Computed values

[HSE06] orthorhombic LaPt2Zn2 intermetallic (No. 69): density of electronic states g(E) within roughly 0.4 eV on either side of the Fermi level = 0.389 states/eV per atom
[r²SCAN+SOC] pyrochlore Lu2V2O7, P = 12 GPa: density of electronic states g(E) within roughly 0.4 eV on either side of the Fermi level = 0.226 states/eV per atom, highest spin moment of any atom = 0.999 μB, maximum absolute local orbital moment = 0.018 μB [expt.: Lu2V2O7 (Fd-3m) at ambient pressure: ordered moment 0.95 μB (powder, for V, 5 K, SQUID saturation moment per V)]
[r²SCAN+rVV10] trigonal S7 Se1 Sn2 Ta2 (No. 156): density of electronic states g(E) within roughly 0.4 eV on either side of the Fermi level = 0.303 states/eV per atom
[HSE06] tetragonal RuSi (ruthenium monosilicide) (No. 129): density of electronic states g(E) within roughly 0.4 eV on either side of the Fermi level = 0.370 states/eV per atom
[r2SCAN] tetragonal iridium germanide Ir3Ge (No. 140): density of electronic states g(E) within roughly 0.4 eV on either side of the Fermi level = 0.573 states/eV per atom, max. Γ phonon freq. (computed cell) = 290.7 cm^-1
[PBEsol] tetragonal MgInZr8Cu2 intermetallic (No. 139): density of electronic states g(E) within roughly 0.4 eV on either side of the Fermi level = 0.832 states/eV per atom
[TM] tetragonal Ge1 Si3 Zr8 (No. 89): density of electronic states g(E) within roughly 0.4 eV on either side of the Fermi level = 0.565 states/eV per atom, enthalpy of mixing ΔH_mix from the I4/mcm end members Zr2Si and Zr2Ge = 1.101 meV/atom
[PBEsol] monoclinic Al1 As3 In3 P1 (No. 8): density of electronic states g(E) within roughly 0.4 eV on either side of the Fermi level = 0.464 states/eV per atom, max. Γ phonon freq. (computed cell) = 246.7 cm^-1, enthalpy of mixing ΔH_mix from the C2/m end members In4PAs3 and Al4PAs3 = 13.84 meV/atom
[HSE06] Pb2NiN2 (I4/mmm), on the lattice of Ca2NiN2: density of electronic states g(E) within roughly 0.4 eV on either side of the Fermi level = 0.416 states/eV per atom
[LAK] cubic Sr2Ir intermetallic (No. 225): density of electronic states g(E) within roughly 0.4 eV on either side of the Fermi level = 0.669 states/eV per atom
[LDA] triclinic Ti4Ta4CrMo intermetallic (No. 2): density of electronic states g(E) within roughly 0.4 eV on either side of the Fermi level = 1.305 states/eV per atom
[PBEsol+SOC] tetragonal lanthanum lutetium hydride LaLuH4 (No. 123), (1+1) SL: density of electronic states g(E) within roughly 0.4 eV on either side of the Fermi level = 0.273 states/eV per atom
[r2SCAN] monoclinic Pt5Au intermetallic (No. 10): density of electronic states g(E) within roughly 0.4 eV on either side of the Fermi level = 1.233 states/eV per atom, max. Γ phonon freq. (computed cell) = 188.1 cm^-1
[PBEsol] cubic Ag3 O4 Sb1 (No. 218), uniaxial [110] strain of +1%: density of electronic states g(E) within roughly 0.4 eV on either side of the Fermi level = 0.400 states/eV per atom, strain energy E_s = 0.120 meV/atom, uniaxial stress (tension positive) = 0.259 GPa
[HSE06] HfZrZnGa (F222): density of electronic states g(E) within roughly 0.4 eV on either side of the Fermi level = 0.537 states/eV per atom
[r²SCAN-L] WC-type ZrSe (P-6m2): density of electronic states g(E) within roughly 0.4 eV on either side of the Fermi level = 0.186 states/eV per atom
[r2SCAN] monoclinic yttrium germanide YGe (No. 11): density of electronic states g(E) within roughly 0.4 eV on either side of the Fermi level = 0.468 states/eV per atom, max. Γ phonon freq. (computed cell) = 207.6 cm^-1
[PBEsol] tetragonal V2MnRu2Ir intermetallic (No. 139) (remark: not the ground state): density of electronic states g(E) within roughly 0.4 eV on either side of the Fermi level = 1.086 states/eV per atom, spin polarisation near the Fermi level = 13.77 %, max. Γ phonon freq. (computed cell) = 264.2 cm^-1, highest spin moment of any atom = 3.553 μB
[r2SCAN] trigonal CrFe2Ir9 intermetallic (No. 164) (remark: doubtful: two programs disagree under PBEsol): density of electronic states g(E) within roughly 0.4 eV on either side of the Fermi level = 0.829 states/eV per atom, enthalpy of mixing ΔH_mix from the Pm-3m end members FeIr3 and CrIr3 = 2.966 meV/atom
[r2SCAN] orthorhombic Hf6Mo3TlIn2 intermetallic (No. 65): density of electronic states g(E) within roughly 0.4 eV on either side of the Fermi level = 0.513 states/eV per atom, max. Γ phonon freq. (computed cell) = 213.2 cm^-1, enthalpy of mixing ΔH_mix from the P4/mmm end members Hf2MoIn and Hf2MoTl = 1.174 meV/atom
[HSE06] monoclinic Cd1 In1 Mg1 Sn1 Sr1 (No. 5): density of electronic states g(E) within roughly 0.4 eV on either side of the Fermi level = 0.218 states/eV per atom, max. Γ phonon freq. (computed cell) = 219.4 cm^-1
[HSEsol] tetragonal Rh2PtAl3 intermetallic (No. 123): density of electronic states g(E) within roughly 0.4 eV on either side of the Fermi level = 0.320 states/eV per atom
[HSE12] monoclinic Al4 Co4 Ge1 Si1 (No. 12): density of electronic states g(E) within roughly 0.4 eV on either side of the Fermi level = 0.381 states/eV per atom
[LDA] rhombohedral Zr2VW intermetallic (No. 166): density of electronic states g(E) within roughly 0.4 eV on either side of the Fermi level = 1.567 states/eV per atom, highest spin moment of any atom = 1.514 μB
[TASK] tetragonal zirconium sulfide Zr3S2 (No. 139): density of electronic states g(E) within roughly 0.4 eV on either side of the Fermi level = 0.398 states/eV per atom
[HSEsol+SOC] Ta2MoCu6Al3 (Cmmm): density of electronic states g(E) within roughly 0.4 eV on either side of the Fermi level = 0.302 states/eV per atom, enthalpy of mixing ΔH_mix from the P4/mmm end members TaCu2Al and MoCu2Al = -28.24 meV/atom
[r2SCAN] tetragonal Ca2 Ge3 Ru4 Si1 Sr2 (No. 107), +0.8% equibiaxial strain in (001): density of electronic states g(E) within roughly 0.4 eV on either side of the Fermi level = 0.377 states/eV per atom, strain energy E_s = 1.417 meV/atom, half-trace of the in-plane stress tensor (compression negative) = 1.345 GPa
[HSE06] trigonal C1 N5 Ta4 Ti2 (No. 156): density of electronic states g(E) within roughly 0.4 eV on either side of the Fermi level = 0.201 states/eV per atom, spin polarisation near the Fermi level = 26.44 %, highest spin moment of any atom = 0.583 μB
[PBEsol] monoclinic Pd7Au intermetallic (No. 12): density of electronic states g(E) within roughly 0.4 eV on either side of the Fermi level = 1.643 states/eV per atom, max. Γ phonon freq. (computed cell) = 222.5 cm^-1, ΔE_mix vs. P63/mmc Pd and P63/mmc Au = -15.45 meV/atom
[r2SCAN] Ti3Pd (Pm-3n): density of electronic states g(E) within roughly 0.4 eV on either side of the Fermi level = 1.244 states/eV per atom, max. Γ phonon freq. (computed cell) = 292.4 cm^-1
[HSE06] Ti3VCr2N6 (C2/m): density of electronic states g(E) within roughly 0.4 eV on either side of the Fermi level = 0.167 states/eV per atom, spin polarisation near the Fermi level = -81.62 %, highest spin moment of any atom = 2.510 μB
[r²SCAN+SOC] rhombohedral Ag5Sn intermetallic (No. 155): density of electronic states g(E) within roughly 0.4 eV on either side of the Fermi level = 0.267 states/eV per atom